Calculated properties

SrPdBr<sub>6</sub> (R-3) by PBEsol+DMFT → calculated energy band gap 1.30 eV
PbBiSe<sub>2</sub>F (P4/nmm), same cell size and shape as BaBiSe<sub>2</sub>F by HSE06 → calculated energy band gap 1.24 eV
MoNi<sub>4</sub> (I4/m) by mBEEF → calculated energy band gap 0.00 eV [experiment: band gap 0 eV (metallic, no gap)]
Sr<sub>2</sub>Cu<sub>2</sub>O<sub>5</sub> (Pbam), -2% strain applied along the [001] axis by HSE06 (remark: doubtful) → calculated energy band gap 0.71 eV
Na<sub>2</sub>MnSnSe<sub>4</sub> (I-4) by LDA → calculated energy band gap 0.46 eV
Lu<sub>2</sub>S<sub>2</sub>Te (P-3m1) by HSE06 → calculated energy band gap 2.18 eV
Na<sub>2</sub>ScInCl<sub>6</sub> (R3), ordered, space group R3, 25% unlike pairs by r²SCAN → calculated energy band gap 3.07 eV
Pb<sub>2</sub>Sn<sub>2</sub>MgCdS<sub>6</sub> (C2) by r2SCAN0 → calculated energy band gap 1.62 eV